Calculations on Pb$_3$ZrHf$_2$O$_9$ (#38) with r2SCAN yield a volume of 14.4 Å³/atom.
Experiment gives Si3N4 (P63/m) a volume of 10.39 Å³/atom (200 K, diffraction). With CHGNet 0.3.0+D3(BJ) (machine-learned potential), we obtain for beta-silicon nitride (#176) a volume of 10.4 Å³/atom.
In the lab, SnO2 (P42/mnm) shows a volume of 11.92 Å³/atom (diffraction). Calculations on SnO$_2$ (tin dioxide) (#152) with SevenNet-0 (machine-learned potential) yield a volume of 17.7 Å³/atom.
Calculations on SnSSe (#186) with PET-MAD-S 1.6+D3(BJ) (machine-learned potential) yield a volume of 24.4 Å³/atom.
Calculations on Pb$_2$ZrTiO$_6$ (PZT 50/50) (#38) with MACE-MPA-0 (machine-learned potential) yield a volume of 14.9 Å³/atom.
Measurements on ZnTe (F-43m) find a volume of 28.22 Å³/atom (diffraction). Calculations on ZnTe (zinc telluride) with MACE-MPA-0 (machine-learned potential) yield a volume of 29.9 Å³/atom.
In the lab, InGaO3 (P63/mmc) shows a volume of 11.42 Å³/atom (diffraction). With SevenNet-0+D3(BJ) (machine-learned potential), we obtain for InGaO3 (R-3) a volume of 11.4 Å³/atom.
Calculations on Rb2ClBr (P4/mmm) with PET-MAD-S 1.6 (machine-learned potential) yield a volume of 33.0 Å³/atom.
Calculations on Sn3SiGe4 (Fmm2) with PBE yield a volume of 27.9 Å³/atom.
With r2SCAN+D3(BJ)-ATM, we obtain for BaSrHfZrO$_6$ (#47) a volume of 14.3 Å³/atom.
With r2SCAN, we obtain for Ca$_2$SiCO$_6$ (#155) a volume of 13.2 Å³/atom.
Experimentally, ScCuS2 (P3m1) has a volume of 18.40 Å³/atom (diffraction). With MACE-MPA-0 (machine-learned potential), we obtain for ScCuS$_2$ (#156) a volume of 18.4 Å³/atom.
With MEAM (force field), we obtain for NiAl$_3$ (nickel trialuminide) (#166) a volume of 14.7 Å³/atom.
With PET-MAD-S 1.6 (machine-learned potential), we obtain for AgCuAl$_2$ (#44) a volume of 15.0 Å³/atom.
Calculations on MgCdZn4O6 (Cm) with SevenNet-l3i5 (machine-learned potential) yield a volume of 13.1 Å³/atom.
With LDA, we obtain for CoNi3Al4 (Im-3m) (remark: doubtful) a volume of 11.3 Å³/atom.
Calculations on TaNbN$_2$ (#25) with PET-OMAD-S (machine-learned potential) yield a volume of 10.7 Å³/atom.
With PBE, we obtain for Rb5Ca2As3 (I4/mmm) a volume of 37.4 Å³/atom.
With r2SCAN, we obtain for TiIrSi$_2$ (#11) a volume of 14.2 Å³/atom.
With PBE, we obtain for Li$_2$Ca$_2$PAs (#25) a volume of 21.0 Å³/atom.
In the lab, GaN (P63mc) shows a volume of 11.52 Å³/atom (diffraction). Calculations on zinc-blende GaN (F-43m) with optB88-vdW yield a volume of 11.9 Å³/atom.
Calculations on MgCdO2 (P4/mmm) with PBEsol yield a volume of 11.6 Å³/atom.
In the lab, NbSe2 (R3m) shows a volume of 21.62 Å³/atom (diffraction). With LDA, we obtain for 3R-NbSe2 (R3m) a volume of 20.7 Å³/atom.
Calculations on monoclinic GaAlO3 (C2/m) with MACE-MPA-0 (machine-learned potential) yield a volume of 10.2 Å³/atom.
Measurements on Pt (Fm-3m) find a volume of 15.09 Å³/atom (diffraction). Calculations on Pt (platinum) with SevenNet-l3i5 (machine-learned potential) yield a volume of 15.7 Å³/atom.
Calculations on TiMoC (I-4m2) with r2SCAN yield a volume of 12.9 Å³/atom.
With PBEsol, we obtain for YScTa2O8 (P2) a volume of 12.1 Å³/atom.
Calculations on W$_2$Mo$_3$ (#12) with EAM (force field) yield a volume of 15.8 Å³/atom.
Calculations on HfV$_2$TiO$_8$ (#47) with PBEsol yield a volume of 10.6 Å³/atom.
Calculations on ScGaAl$_2$N$_4$ (#10) with PBE yield a volume of 9.6 Å³/atom.
With PET-MAD-S 1.6 (machine-learned potential), we obtain for InGa2Al3PN5 (Cm) a volume of 12.9 Å³/atom.
With PET-OMat-S (machine-learned potential), we obtain for RuNi7Si4 (C2/m) a volume of 11.3 Å³/atom.